## ScSb₃Te₆, two-dimensional structure
HSE06 results
remark: doubtful
VBM depth below vacuum: 5.53 eV

## AlB2-type yttrium diboride, +1% biaxial strain in the (0001) plane
r2SCAN results
wavenumber of the lowest-lying optical phonon at the Brillouin zone centre (negative if imaginary): 349.7 cm-1

## Hf₂ZrSnO₈ (Cmmm), at 1.5 GPa
PBE results
directional harmonic mean hole mass ⟨1/m_h*⟩⁻¹: 1.895 mₑ

## LaYAl₂O₆ (P3̄m1)
MACE-MPA-0 (machine-learned potential) results
remark: without LO-TO splitting
highest phonon wavenumber at q = 0 (without LO–TO splitting): 840 cm-1

## Hf₃ZrO₈ (P4̄3m)
PBEsol results
calculated minimum direct band gap: 4.192 eV

## Rb₂AuInBr₆ (Fm3̄m), on the lattice of Rb2AuInI6
PBE results
remark: doubtful
mean NN distance: 3.160 Å

## Hf2W3N5 (I4/mmm)
MACE-MPA-0 (machine-learned potential) results
Hill-averaged shear modulus G_H: 79.45 GPa
polycrystalline Young's modulus (Hill): 218.8 GPa
C11: 485.5 GPa
C12: 321.0 GPa
C13: 178.9 GPa
C33: 401.6 GPa

## Si₃C₂Ge (Imm2), +0.8% uniaxial strain along [100]
PBEsol results
electronic DOS in a window of about ±0.2 eV centered on the Fermi energy: 0.129 states/eV per atom
applied uniaxial stress (σ > 0 for tension): 1.500 GPa

## LiO₄I (I4₁/a)
PBE results
density: 3.664 g cm⁻³
a: 4.711 Å
avg. NN distance at the Li site (8 neighbors): 2.693 Å

## MgCo₂O₃ (P3m1)
BLYP results
remark: doubtful: it includes the strain energy of another functional's geometry
E_f: -1.48 eV per atom

## diamond-cubic elemental tin
GFN1-xTB (tight binding) results
Hill-averaged shear modulus G_H: 17.91 GPa
polycrystalline Young's modulus (Hill): 48.77 GPa
C11: 74.49 GPa
C12: 50.97 GPa
C44: 23.74 GPa
Poisson's ratio (Voigt–Reuss–Hill average): 0.362
observed: C11 69 GPa (semiconducting form), C12 29.3 GPa (gray tin), C44 36.2 GPa (inelastic neutron scattering); Sn (I41/amd): shear modulus 19 GPa (single crystal); Sn (tetragonal, I41/amd): Young's modulus 49.9 GPa, Poisson's ratio 0.33 (298 K)

## KAu₃S₂ (C2/m), -1.5% biaxial strain in the (001) plane
PBE+D3 results
remark: doubtful
directional harmonic mean hole mass ⟨1/m_h*⟩⁻¹: 0.357 mₑ

## VSeTe (P3̄m1)
rev-vdW-DF2 results
N(E_F): 0.211 states/eV per atom
spin polarisation near the Fermi level: -43.72 %
largest atomic spin magnetic moment: 0.848 μ_B

## TaMo (Cmmm)
PBEsol results
electronic DOS in a window of about ±0.2 eV centered on the Fermi energy: 0.663 states/eV per atom
Fermi velocity averaged over the Fermi surface: 7.006 10⁵ m/s
Hill-averaged shear modulus G_H: 86.36 GPa
polycrystalline Young's modulus (Hill): 231.6 GPa
Poisson's ratio (Voigt–Reuss–Hill average): 0.341
isotropic aggregate V_P: 5.045 km s⁻¹

## cubic Laves phase LuAl₂ (Fd3̄m)
PET-OMAD-S (machine-learned potential) results
V/N: 18.8 Å3/atom

## W₅GeSi₉ (Fmm2)
PET-OMat-S (machine-learned potential) results
E_f: -0.28 eV per atom

## TaCu (R3̄m), +1.5% biaxial strain in the (0001) plane
PET-MAD-S 1.6 (machine-learned potential) results
V/N: 15.6 Å3/atom

## diamond cubic Si (Fd-3m)
GFN1-xTB (tight binding) results
calculated minimum direct band gap: 1.199 eV
observed: smallest direct gap 3.4 eV (298 K, at Γ)

## ScAl₃O₆ (Cm), +2.4% biaxial strain in the (100) plane
WC results
ΔE vs. the undeformed cell: 10.16 meV atom⁻¹
mean in-plane stress (negative in compression): 6.555 GPa

## Li2TaNbO6 (R-3)
LDA results
average electron effective mass: 0.59 mₑ

## nickeline (NiAs) (P63/mmc), at 5 GPa
revPBE results
electronic DOS in a window of about ±0.2 eV centered on the Fermi energy: 0.565 states/eV per atom
Fermi velocity averaged over the Fermi surface: 5.392 10⁵ m/s

## SnGeTe2 (Cm)
MACE-MPA-0 (machine-learned potential) results
V/N: 30.9 Å3/atom

## MgCrSi (C2)
PBE results
total magnetic moment per atom: 0.19 μ_B/atom

## In₃Ag₅O₄ (C2/m)
PBEsol results
density: 7.104 g cm⁻³
mean NN distance: 2.126 Å
a: 10.66 Å
b: 6.157 Å
c: 8.090 Å
conventional-cell β: 123.5 degrees